- orthorhombic GaAlAsSb (#25), Ge atom occupying a Ga lattice site (Ge_Ga), 1 in 8: r²SCAN substitution energy E_sub 1.31 eV
- HfSn2S5Se (P3m1), neutral S-on-Se antisite, 36-atom cell: r2SCAN+D3(BJ) average outward displacement of the defect's nearest neighbors -0.021 angstrom, maximum atomic displacement in the host lattice 0.027 angstrom
- tetragonal Ga3P2As (#119), (100) face, 3.9 Å film: PBEsol E_vac − E_CBM 3.64 eV
- monoclinic SnGeSb2Se2Te3 (#8), (010) face, 11.8 Å film: rSCAN ionization potential 4.66 eV
- tetragonal TiNbCN (#123): PBE lattice parameter a 3.102 angstrom, unit-cell edge length c 4.366 angstrom
- E-phase TiNiSi: PBE lattice parameter a 6.159 angstrom, lattice constant b 3.662 angstrom, unit-cell edge length c 7.031 angstrom, theoretical density 5.639 g/cc, average distance from each atom to its closest neighbor 2.401 angstrom, closest atom–atom distance 2.309 angstrom; vs observed: a = 6.139 Å (powder, Guinier X-ray diffraction, on the paper's own axes)
- alpha-cristobalite SiO2 (P41212), neutral H interstitial, 24-atom cell, Si-rich: PBE formation energy 2.48 eV
- monoclinic ordered Ge0.7Si0.3 (#8), B atom occupying a Si lattice site (B_Si) (site 3 of 3), 1 in 9: PBEsol (remark: doubtful) substitution energy E_sub 0.77 eV
- orthorhombic ThReB4 (#65): r2SCAN+SOC density of states within about 0.4 eV of the Fermi energy 0.228 states/eV per atom
- monoclinic MoRuNi (#12), (100) face, 9.3 Å film: r2SCAN+rVV10 (remark: doubtful: it includes the strain energy of another functional's geometry) surface energy per unit area 2.85 J m⁻²
- tetragonal In3P2As (#119): MACE-MPA-0 (machine-learned potential) (remark: without LO-TO splitting) highest Γ-point phonon frequency 313 1/cm
- face-centered cubic copper, (111) face, 6.3 Å film: rSCAN work function 4.87 eV; vs observed: work function = 4.85 eV ((111) face)
- cubic Rb2CdHgF6 (#225): SevenNet-0 (machine-learned potential) heat of formation -2.19 eV per atom
- monoclinic Ge8S4TeSe3 (#8): LDA orientationally averaged effective hole mass (harmonic average) 0.871 mₑ
- monoclinic HfSiN2O (#4), Ga atom occupying a Si lattice site (Ga_Si), 1 in 6: r2SCAN+D3(BJ) (remark: doubtful: it includes the strain energy of another functional's geometry) substitution energy E_sub 4.39 eV
- HfNbN2 (C2/m), (010) surface, 4.6 Å film: r²SCAN (remark: doubtful: it includes the strain energy of another functional's geometry) surface energy per unit area 2.58 J m⁻²
- TiSnS4 (Imma), (110) surface, 10.2 Å film: PBE calculated energy band gap 0.86 eV
- InGaAl2N4 (Pm): PBE volume per atom 12.2 Å^3/atom
- trigonal PtCuSn2 (#164), (10-10) face, 7.1 Å film: LDA work function 4.47 eV
- orthorhombic PtPdGeSi (#26), (010) face, 18.5 Å film: r²SCAN calculated energy band gap 0.00 eV
- rhombohedral InGaSe3 (#161), Ge atom occupying a Ga lattice site (Ge_Ga), 25% Ge: PBE density of states within about 0.4 eV of the Fermi energy 0.156 states/eV per atom
- monoclinic W3MoS6Se2 (#8), atomically thin sheet, 1 layer: optB88-vdW CBM effective mass 0.48 mₑ
- tetragonal Hf2TiC3 (#139): r²SCAN density of states within about 0.4 eV of the Fermi energy 0.130 states/eV per atom
- 15R-zinc sulphide, neutral Zn-site vacancy (V_Zn) (site 5 of 5), 40-atom cell: PBEsol average outward displacement of the defect's nearest neighbors -0.070 angstrom, maximum atomic displacement in the host lattice 0.168 angstrom
- tetragonal ZrTa4C5 (#87), N atom occupying a C lattice site (N_C) (next to 4 Ta and 2 Zr), 1 in 15: PBE (remark: doubtful: it includes the strain energy of another functional's geometry) substitution energy E_sub -1.19 eV
- Ga2AlP3 (P3m1), (11-20) surface, 9.7 Å film: PBE ionization potential 5.46 eV
- MnNiSeTe (P3m1), (11-20) surface, 3.9 Å film: PET-OMat-S (machine-learned potential) surface energy per unit area 0.14 J m⁻²
- monoclinic AuAl (#11), (010) face, 7.0 Å film: PBEsol work function 4.29 eV
- tetragonal LaSH (#129): r2SCAN+SOC CBM effective mass 0.44 mₑ
- cubic ordered Zr0.25Ti0.75N (#221): LAK density of states within about 0.4 eV of the Fermi energy 0.419 states/eV per atom
- monoclinic NbW3S3Se5 (#6): GFN1-xTB (tight binding) density of states within about 0.4 eV of the Fermi energy 0.297 states/eV per atom
- trigonal Ga3AsSb2 (#156): PBEsol (remark: doubtful) density of states within about 0.2 eV of the Fermi energy 0.030 states/eV per atom